Computed values

1. Mo3SnSe2Te6 (#156): N12 (remark: doubtful: it includes the strain energy of another functional's geometry) ΔH_f -0.30 eV/atom
2. Cs2S5 (C2/m): RPA@r²SCAN ΔH_f -0.73 eV/atom
3. TiCo2 (I41/amd): PET-OMat-S (machine-learned potential) ΔH_f -0.31 eV/atom
4. SnCo2Fe (#123): GGA-PBEsol ΔH_f 0.03 eV/atom
5. PtK4P2 (#166): r²SCAN-L (remark: doubtful: it includes the strain energy of another functional's geometry) ΔH_f -0.47 eV/atom
6. C6H6Se6 (P21/c): PBEsol+D3(BJ) (remark: doubtful: it includes the strain energy of another functional's geometry) ΔH_f 0.25 eV/atom
7. SiSe2 (P-3m1): HSE06+D3(BJ) (remark: doubtful: it includes the strain energy of another functional's geometry) ΔH_f -0.43 eV/atom; vs experimental value: SiSe2 (Ibam): formation enthalpy = -180 kJ/mol (298 K, thermochemical tables)
8. CoNiSe3 (#36): r²SCAN ΔH_f -0.25 eV/atom
9. Ga2Al (#139): BEEF-vdW ΔH_f 0.05 eV/atom
10. NiBa4SbO8 (#65): r²SCAN ΔH_f -2.44 eV/atom
11. Zn3Mg3Se5Te (#156): GGA-PBEsol ΔH_f -0.87 eV/atom
12. GaAlSe2 (#8): rVV10 ΔH_f -0.66 eV/atom